First-principles data

DFT-r2SCAN gives Fe₂Pt in Fd3̄m a density of 13.10 g/cm³, an energy above competing phases of 90 meV/atom, a cohesive energy of 5.17 eV/atom and a states at Fermi level of 0.47 per eV per atom.

DFT-HSE06 predicts that beta-LiAsSe₂ has a computed band gap of 1.1 eV. When it is measured, the band gap is 1.06 eV (powder).

DFT-HSE06 predicts that sodium aluminum molybdate in C2/c has a computed least direct gap of 5.43 eV. In experiments on NaAlMo2O8 (C2/c), the optical gap is 4.5 eV (monoclinic, ceramic, diffuse reflectance).

DFT-r2SCAN predicts that trinickel boride in Pnma has a volume of 9 Å³/atom. Experiment gives it a volume of 9.48 Å³/atom (293 K, diffraction).

DFT-HSE06 gives Li₃FeIn₂O₆ in Fddd a net moment of 0.0 μB/atom.

AMSET (on r²SCAN's bands) predicts that erbium aluminate perovskite has a mobility of electrons in the cell of 12.6 cm²/(V s) and a mobility of holes in the cell of 9.0 cm²/(V s).

DFT-r2SCAN predicts that the (010) facet of Fe₂Ir in Cmcm has a work function of 5.0 eV.

DFT-HSE06 gives Cs2SnGe3O9 in P63/m an energy of formation of -1.8 eV/atom.

the RPA on formation and cohesion (on r²SCAN's orbitals) predicts that Cu4GaSn in Cmcm (remark: from white Sn) has a formation energy by the RPA of -0.099 eV per atom.

diffusion Monte Carlo on cohesion (with LDA's fixed nodes, against r²SCAN) gives NaAl₃Si₃O₁₁ in P2₁/c a correction by diffusion Monte Carlo to the cohesive energy of 0.02 eV per atom.

DFT-r2SCAN gives the (11-20) surface of Ag3Au3In in P63/m a surface energy of 0.9 J/m2.

DFT-r2SCAN predicts that the (113̄) facet of SrLaNiRuO₆ in Pc has a surface energy of 1.4 J/m2.

DFT-r2SCAN predicts that cubic lanthanum titanium trioxide has a shear modulus of 71 GPa and a Young's modulus of 190 GPa.

DFT-r2SCAN gives YFe₄Ge₂ in Pnnm (nonmagnetic calculation) a volume of 14 Å³/atom.

DFT-r2SCAN predicts that the (210) facet of HfMoSi in Pnma has a work function of 4.4 eV.

DFT-HSE06 predicts that K₂Ti(OH)₆ in R3̄ has a computed band gap of 5.4 eV.